Calculated properties

When YGaN2 in P-4m2 is calculated with PET-MAD-S 1.6 (machine-learned potential), the elastic tensor component C44 is 48.93 GPa, the Poisson's ratio (Voigt–Reuss–Hill average) is 0.361, the longitudinal wave speed cL in a polycrystal is 6.088 km/s, the transverse sound velocity vt of the polycrystalline aggregate is 2.843 km/s and the Debye temperature ΘD from the average sound velocity is 390.3 K.
We ran PET-OMAD-S (machine-learned potential) on KMgSb in P4/nmm, tetragonal and found that its elastic tensor component C44 is 11.34 GPa, its Poisson's ratio (Voigt–Reuss–Hill average) is 0.240, its longitudinal wave speed cL in a polycrystal is 3.580 km/s, its transverse sound velocity vt of the polycrystalline aggregate is 2.093 km/s and its Debye temperature ΘD from the average sound velocity is 219.8 K.
We ran PET-OMAD-S (machine-learned potential) on Ga4As3Sb in P3m1 and found that its elastic tensor component C44 is 28.05 GPa, its Poisson's ratio (Voigt–Reuss–Hill average) is 0.263, its hardness (Vickers, empirical estimate) is 4.967 GPa, its longitudinal wave speed cL in a polycrystal is 4.358 km/s, its transverse sound velocity vt of the polycrystalline aggregate is 2.471 km/s and its Debye temperature ΘD from the average sound velocity is 283.2 K.
We ran DFT (PBEsol) on rock salt barium selenide (at 1.5 GPa) and found that its elastic tensor component C44 is 14.65 GPa, its Poisson's ratio (Voigt–Reuss–Hill average) is 0.282, its longitudinal wave speed cL in a polycrystal is 3.865 km/s, its transverse sound velocity vt of the polycrystalline aggregate is 2.131 km/s and its Debye temperature ΘD from the average sound velocity is 218.4 K.
We ran DFT (PBEsol) on zinc blende beryllium telluride and found that its elastic tensor component C44 is 50.23 GPa, its Poisson's ratio (Voigt–Reuss–Hill average) is 0.225, its longitudinal wave speed cL in a polycrystal is 4.724 km/s, its transverse sound velocity vt of the polycrystalline aggregate is 2.815 km/s and its Debye temperature ΘD from the average sound velocity is 330.6 K.
When rock salt zinc oxide in Fm-3m, cubic (at 3 GPa) is calculated with DFT (PBEsol), the elastic tensor component C44 is 83.45 GPa, the Poisson's ratio (Voigt–Reuss–Hill average) is 0.337, the longitudinal wave speed cL in a polycrystal is 6.519 km/s, the transverse sound velocity vt of the polycrystalline aggregate is 3.232 km/s and the Debye temperature ΘD from the average sound velocity is 507.9 K. In experiments on ZnO (P63mc) at ambient pressure, the Poisson's ratio is 0.35 and the Debye temperature is 414 K (calorimetric, T→0 limit from published cryogenic heat capacities). In experiments on ZnO (wurtzite, P63mc) at ambient pressure, the transverse speed of sound is 2945 m/s. In experiments on ZnO (zincite, P63mc) at ambient pressure, the longitudinal speed of sound is 6.4 km/s.
We ran DFT (PBEsol) on HfSiC2 in P-4m2, tetragonal (+0.75% biaxial strain in the (001) plane) and found that its elastic tensor component C44 is 25.54 GPa, its elastic strain energy is 1.159 meV atom⁻¹, its average in-plane stress (σxx + σyy)/2 (tensile > 0) is 1.932 GPa, its Poisson's ratio (Voigt–Reuss–Hill average) is 0.384, its longitudinal wave speed cL in a polycrystal is 5.559 km/s and its transverse sound velocity vt of the polycrystalline aggregate is 2.409 km/s.
When Ti2ZrC3 in I4/mmm, tetragonal is calculated with PET-OMAD-S (machine-learned potential), the elastic tensor component C44 is 131.2 GPa, the Poisson's ratio (Voigt–Reuss–Hill average) is 0.228, the longitudinal wave speed cL in a polycrystal is 8.889 km/s, the transverse sound velocity vt of the polycrystalline aggregate is 5.275 km/s and the Debye temperature ΘD from the average sound velocity is 783.1 K.
When ordered In0.5Al1.5NAs in P-4m2, tetragonal is calculated with PET-OMAD-S (machine-learned potential), the elastic tensor component C44 is 41.46 GPa, the Poisson's ratio (Voigt–Reuss–Hill average) is 0.339, the hardness (Vickers, empirical estimate) is 5.902 GPa, the longitudinal wave speed cL in a polycrystal is 5.842 km/s, the transverse sound velocity vt of the polycrystalline aggregate is 2.883 km/s and the Debye temperature ΘD from the average sound velocity is 378.6 K.
When Cd2ZnSeTe2 in I-4m2, tetragonal is calculated with PET-OMat-S (machine-learned potential), the elastic tensor component C44 is 21.91 GPa, the Poisson's ratio (Voigt–Reuss–Hill average) is 0.325, the longitudinal wave speed cL in a polycrystal is 3.333 km/s, the transverse sound velocity vt of the polycrystalline aggregate is 1.698 km/s and the Debye temperature ΘD from the average sound velocity is 178.7 K.
When ordered Cd0.5Hg0.5Se in P-4m2, tetragonal is calculated with DFT (PBEsol), the elastic tensor component C44 is 21.89 GPa, the Poisson's ratio (Voigt–Reuss–Hill average) is 0.370, the longitudinal wave speed cL in a polycrystal is 3.234 km/s, the transverse sound velocity vt of the polycrystalline aggregate is 1.467 km/s and the Debye temperature ΘD from the average sound velocity is 161.0 K.
When vanadium in Im-3m, cubic is calculated with r2SCAN meta-GGA, the elastic tensor component C44 is 16.03 GPa, the Drude ħω_p (rms average over x, y and z) is 8.207 eV, the directionally averaged resistivity–mean free path product is 3.536 10⁻¹⁶ Ω m², the Poisson's ratio (Voigt–Reuss–Hill average) is 0.429, the longitudinal wave speed cL in a polycrystal is 6.041 km/s and the transverse sound velocity vt of the polycrystalline aggregate is 2.127 km/s. When it is measured, the C44 is 43.76 GPa (single crystal, 300 K, adiabatic), the plasma energy is 5.29 eV (from infrared Drude fit, optical), the Poisson's ratio is 0.3617 (298 K, quasi-isotropic), the longitudinal speed of sound is 6023 m/s (293 K) and the transverse speed of sound is 2774 m/s, or 2.774 km/s (293 K).
We ran PET-OMAD-S (machine-learned potential) on ZrWC2 in P-6m2, hexagonal and found that its elastic tensor component C44 is 140.3 GPa, its Poisson's ratio (Voigt–Reuss–Hill average) is 0.261, its longitudinal wave speed cL in a polycrystal is 6.696 km/s, its transverse sound velocity vt of the polycrystalline aggregate is 3.810 km/s and its Debye temperature ΘD from the average sound velocity is 563.4 K.
We ran DFT-LDA on PdIn in Pm-3m, cubic and found that its elastic tensor component C44 is 57.98 GPa, its Poisson's ratio (Voigt–Reuss–Hill average) is 0.394, its longitudinal wave speed cL in a polycrystal is 4.212 km/s, its transverse sound velocity vt of the polycrystalline aggregate is 1.764 km/s and its Debye temperature ΘD from the average sound velocity is 232.8 K.
When PdCuSnSb in P3m1 is calculated with PET-MAD-S 1.6 (machine-learned potential), the elastic tensor component C44 is 40.42 GPa, the Poisson's ratio (Voigt–Reuss–Hill average) is 0.340, the longitudinal wave speed cL in a polycrystal is 3.873 km/s, the transverse sound velocity vt of the polycrystalline aggregate is 1.907 km/s and the Debye temperature ΘD from the average sound velocity is 236.0 K.
When Pt in Fm-3m is calculated with AM05, the elastic tensor component C44 is 80.80 GPa, the Drude ħω_p (rms average over x, y and z) is 8.983 eV, the directionally averaged resistivity–mean free path product is 3.416 10⁻¹⁶ Ω m², the Poisson's ratio (Voigt–Reuss–Hill average) is 0.391, the longitudinal wave speed cL in a polycrystal is 4.216 km/s and the transverse sound velocity vt of the polycrystalline aggregate is 1.782 km/s. When Pt (Fm-3m) is measured, the C44 is 76 GPa (fcc), the plasma energy is 5.15 eV (Drude fit by eye to infrared optical constants), the Poisson's ratio is 0.39 (298 K, annealed), the longitudinal speed of sound is 4.15 km/s and the transverse speed of sound is 1730 m/s (293 K).
We ran PET-OMAD-S (machine-learned potential) on SrAu2Si2 in I4/mmm, tetragonal and found that its elastic tensor component C44 is 53.63 GPa, its Poisson's ratio (Voigt–Reuss–Hill average) is 0.298, its longitudinal wave speed cL in a polycrystal is 4.044 km/s, its transverse sound velocity vt of the polycrystalline aggregate is 2.168 km/s and its Debye temperature ΘD from the average sound velocity is 268.4 K.
We ran PET-OMat-S+D3(BJ) (machine-learned potential) on Cu2InScO4 in R-3m, rhombohedral and found that its elastic tensor component C44 is 16.40 GPa, its Poisson's ratio (Voigt–Reuss–Hill average) is 0.367, its longitudinal wave speed cL in a polycrystal is 5.821 km/s, its transverse sound velocity vt of the polycrystalline aggregate is 2.664 km/s and its Debye temperature ΘD from the average sound velocity is 377.1 K.
When ScCu2 in I4/mmm, tetragonal is calculated with PET-MAD-S 1.6 (machine-learned potential), the elastic tensor component C44 is 50.39 GPa and the Poisson's ratio (Voigt–Reuss–Hill average) is 0.316.
We ran PET-OMAD-S (machine-learned potential) on Rb2PtC2 in P-3m1, trigonal and found that its elastic tensor component C44 is 5.13 GPa and its Poisson's ratio (Voigt–Reuss–Hill average) is 0.310.
When MgPbSnSe3 in P3m1, trigonal is calculated with PET-OMAD-S (machine-learned potential), the elastic tensor component C44 is 38.27 GPa, the Poisson's ratio (Voigt–Reuss–Hill average) is 0.294, the longitudinal wave speed cL in a polycrystal is 3.649 km/s, the transverse sound velocity vt of the polycrystalline aggregate is 1.972 km/s and the Debye temperature ΘD from the average sound velocity is 223.9 K.
We ran DFT-LDA on bcc potassium and found that its elastic tensor component C44 is 3.20 GPa and its Poisson's ratio (Voigt–Reuss–Hill average) is 0.357. In experiments on it, the C44 is 1.88 GPa (single crystal) and the Poisson's ratio is 0.381 (Voigt-Reuss-Hill average of measured elastic constants).
When Heusler ZrCu2Al in Fm-3m is calculated with DFT (PBEsol), the elastic tensor component C44 is 68.35 GPa, the Poisson's ratio (Voigt–Reuss–Hill average) is 0.337, the longitudinal wave speed cL in a polycrystal is 5.505 km/s, the transverse sound velocity vt of the polycrystalline aggregate is 2.733 km/s and the Debye temperature ΘD from the average sound velocity is 372.5 K.
When half-Heusler TaCoSn in F-43m, cubic is calculated with DFT (PBEsol), the elastic tensor component C44 is 81.18 GPa, the Poisson's ratio (Voigt–Reuss–Hill average) is 0.282, the longitudinal wave speed cL in a polycrystal is 5.120 km/s, the transverse sound velocity vt of the polycrystalline aggregate is 2.821 km/s and the Debye temperature ΘD from the average sound velocity is 363.8 K.